Calculated properties

Within PBEsol, VMnIn2 [F-43m] (remark: doubtful) is found to have a calculated E_gap of 0.00 eV. Within HSEsol, Ag5 Ir1 [Cmmm, #65] is found to have a calculated E_gap of 0.00 eV. Within r²SCAN, MnPd3 [R-3m] is found to have a calculated E_gap of 0.00 eV. Cd4 Hg2 S1 Se4 Te1 [Cm, #8] was studied in HSE03, where its calculated E_gap equals 0.48 eV. MgCd3SeTe3 [Amm2] was studied in LC-ωPBE, where its calculated E_gap equals 6.09 eV. Within r2SCANh, Ag1 Rh1 S2 [P-3m1, #164] (fixed NaRhS2 cell) is found to have a calculated E_gap of 0.97 eV. NiO [R-3m] (-1.5% uniaxial strain along [11-20]) was studied in HSE06 (remark: doubtful: the k-points may have missed a band edge, or a crossing of bands), where its calculated E_gap equals 4.58 eV. In experiments on unstrained NiO (R-3m), the band gap is 3.5 eV (4 K, optical reflectivity). Within PBEsol+D3(BJ), Cd1 Mg2 Se2 Te1 [Cmc2_1, #36] is found to have a calculated E_gap of 1.72 eV. Within HISS+SOC, palmierite-type strontium orthovanadate is found to have a calculated E_gap of 6.25 eV. As measured, Sr3V2O8 (R-3m) has a band gap of 3.75 eV (powder, UV-vis diffuse reflectance). Within HSE06, Mo2 Nb1 [Cmcm, #63] is found to have a calculated E_gap of 0.00 eV. Within rMGGAC, Au2 Ge1 S2 Se2 Zn1 [C2, #5] is found to have a calculated E_gap of 1.03 eV. Within HSE12, Pt2Si (diplatinum silicide) [I4/mmm, #139] (-1.2% equibiaxial strain in (100)) is found to have a calculated E_gap of 0.00 eV. Within HSE06, Al1 Cu1 Zn2 [Pmm2, #25] is found to have a calculated E_gap of 0.00 eV. 1T-hafnium disulphide [P-3m1, #164] (+3% shear deformation between [1-100] and [11-20]) was studied in HSE06+D3(BJ), where its calculated E_gap equals 1.79 eV. In experiments on unstrained HfS2 (P-3m1), the band gap is 1.9 eV. Within SG4, Al7 Co1 [P2/m, #10] (fixed AgAl7 cell) is found to have a calculated E_gap of 0.00 eV. SrNi2Si [Pmmn] was studied in HSE06, where its calculated E_gap equals 0.00 eV.